First-principles data

| Formula | Space group | System | experimental value | Theory | Remark | Result |
|---|---|---|---|---|---|---|
| magnesium indium tin oxide MgIn$_2$SnO$_6$ | R3 | +1% [1$\bar{1}$00] uniaxial strain, lateral dimensions fixed | - | PET-OMAD-S+D3(BJ) (machine-learned potential) | - | energy relative to the unstrained cell 1.017 meV/atom; uniaxial stress, positive in tension 2.757 GPa |
| HgCd$_4$S$_2$Se$_3$ | R3m | - | - | DFT-PBEsol | - | bulk modulus 55 GPa |
| intermetallic ZrPdLi | Fmm2 | - | - | DFT-r2SCAN | - | density 6.600 g/cm³; mean distance to the nearest neighbour 2.718 Å; mean distance from Li to its 10 nearest neighbours 2.854 Å |
| intermetallic BaCaCdAg | Amm2 | - | - | PET-OMAD-S (machine-learned potential) | - | volume 32.1 Å³ per atom |
| hafnium palladium silicide HfPdSi | Pnma | - | - | AM05 | - | calculated band gap 0.00 eV |
| Cs$_4$MoWO$_4$S$_4$ | C2 | - | - | SevenNet-l3i5 (machine-learned potential) | - | volume 32.6 Å³ per atom |
| Tl$_3$In$_2$Cl$_2$Br$_3$ | Cm | -1.2% (001) biaxial strain | - | DFT-HSE06 | - | lattice constant a 15.38 Å; lattice constant b 4.639 Å; lattice constant c 11.66 Å; density 5.300 g/cm³; mean distance to the nearest neighbour 3.273 Å; shortest distance from In to its first shell of neighbours 3.228 Å |
| InGa2Al3As6 | P3m1 | on the lattice of InGa2Al3P6 | - | DFT-r2SCAN | doubtful | static permittivity 10.7 |
| intermetallic Ta$_2$Al | P6$_3$/mmc | - | - | rev-vdW-DF2 | without LO-TO splitting | top optical phonon 355 cm⁻¹ |
| gold bismuth oxide AuBiO$_2$ | C2/m | - | - | DFT-PBEsol | - | mean electron mass 0.27 electron masses |
| rhombohedral dibismuth tritelluride | R$\bar{3}$m | uniaxial strain ε = -3% along [11$\bar{2}$0] | unstrained Bi2Te3 (R-3m): highest zone-centre phonon 132.1 cm⁻¹ (Raman) | HSE06+D3(BJ) | without LO-TO splitting | top optical phonon 156 cm⁻¹ |
| hafnium niobium tantalum carbide HfNb$_2$TaC$_4$ | P2/m | - | - | TM | - | volume 11.3 Å³ per atom |
| calcium monoselenide (CaSe) | R3m | - | - | DFT-PBEsol | - | volume 25.7 Å³ per atom |
| yttrium scandium aluminum nitride Y$_2$Sc$_2$AlN$_5$ | R3m | uniaxial strain ε = -1% along [1$\bar{1}$00] | - | PET-OMAD-S+D3(BJ) (machine-learned potential) | - | energy relative to the unstrained cell 1.205 meV/atom; uniaxial stress, positive in tension -3.338 GPa |
| magnesium scandium niobium oxide Mg$_2$ScNbO$_6$ | Fm$\bar{3}$m | - | - | DFT-HSE06 | - | volume 12.4 Å³ per atom |
| intermetallic PtAg | R$\bar{3}$m | at the lattice parameters of PtPd | - | LDA (VWN) | - | density of states within about 0.2 eV of the Fermi level 0.383 states/eV per atom; mean Fermi velocity 8.557 10⁵ m/s |
| magnesium tin telluride Mg$_4$SnTe$_5$ | I4/mmm | - | - | DFT-r2SCAN | - | density 5.122 g/cm³; mean distance to the nearest neighbour 2.961 Å; lattice constant a 4.292 Å; lattice constant c 30.06 Å; mean distance from the Mg site to its 6 nearest neighbours 3.016 Å |
| rock-salt mercury monoxide | - | - | HgO (Pnma): band gap 2.2 eV (at an unstated temperature) | DFT-HSE06 | - | calculated band gap 0.00 eV |
| intermetallic Ca$_3$Al | P$\bar{6}$m2 | - | - | MACE-MPA-0 (machine-learned potential) | - | volume 35.6 Å³ per atom |
| K4H4TeSSe2 | Cm, no. 8 | - | - | optB88-vdW | - | hole mass (harmonic mean over directions) 0.826 m_e |
| HfZrTi$_2$Ni$_4$Ge$_4$ | Pm | - | - | PET-MAD-S 1.6 (machine-learned potential) | - | lowest optical phonon at the zone centre (negative if imaginary) 108.6 cm⁻¹ |
| Ruddlesden–Popper Sr$_4$Ti$_3$O$_{10}$ | - | +1.6% (110) biaxial strain, out-of-plane dimension fixed | unstrained Sr4Ti3O10 (I4/mmm): electronic permittivity 4.7 (powder, infrared reflectivity fit) | DFT-PBEsol | - | lowest optical phonon at the zone centre (negative if imaginary) -97.21 cm⁻¹; mean electronic relative permittivity 5.670; long-wavelength refractive index (mean over directions) 2.381 |
| yttrium tungsten selenide Y$_2$W$_2$Se$_9$ | P$\bar{1}$ | - | - | DFT-PBEsol | without LO-TO splitting | top optical phonon 303 cm⁻¹ |
| calcium manganese nitride Ca$_2$MnN$_2$ | C2/m | - | - | r2SCAN+rVV10 | - | net moment 0.00 μB per atom |